MgBeSi2As4 (I-4) / BEEF-vdW / directional harmonic mean hole mass ⟨1/mh*⟩⁻¹ 0.245 m0
hcp elemental rhodium, at 4 GPa / DFT-LDA / V/N 13.1 Å³ per atom [measured: Rh (Fm-3m) at ambient pressure: volume = 13.75 Å³/atom (diffraction)]